Computed values

Within PET-OMat-S (machine-learned potential), rutile MgF₂ is found to have a V/N of 11.4 Å³/atom. Measurements on it find a volume of 10.73 Å³/atom (diffraction).
Pt₂Nb (Immm) (+1.6% biaxial strain parallel to (001), zero out-of-plane strain) was studied in PET-MAD-S 1.6 (machine-learned potential) (remark: without LO-TO splitting), where its ω_max(Γ) equals 172 cm^-1.
Within r2SCAN+D3(BJ), Mg2Ga2Se5 (P-3m1) (on the lattice of Mg2Al2Se5) is found to have a mean nearest-neighbor separation of 2.462 angstrom and an average Ga-site bond length (4 nearest neighbors) of 2.435 angstrom.
Within PBEsol+DMFT, RhLiAgNaH₆ (F-43m) is found to have a max. long-lived d moment (PM state) of 0.023 μB and an instantaneous d-shell moment (maximum over sites) of 1.059 μB.
Within LDA (VWN), eta-AuSn4 (Ccce) (-0.8% uniaxial strain along [001]) is found to have a density of states N(E) averaged over approximately E_F ± 0.2 eV of 0.457 states/eV per atom.
Within HSE06, ordered IrBiTe₀.₂₅Se₀.₇₅ (R3) (remark: without LO-TO splitting) is found to have an ω_max(Γ) of 220 cm^-1.
VTi₄TaC₃ (P3m1) was studied in PET-OMat-S (machine-learned potential), where its minimum optical phonon frequency ω_min at the Γ point (imaginary modes negative) equals 34.08 cm^-1.
TiAl₂MgO₆ (R3) was studied in HSE06, where its calculated band-gap energy equals 5.31 eV.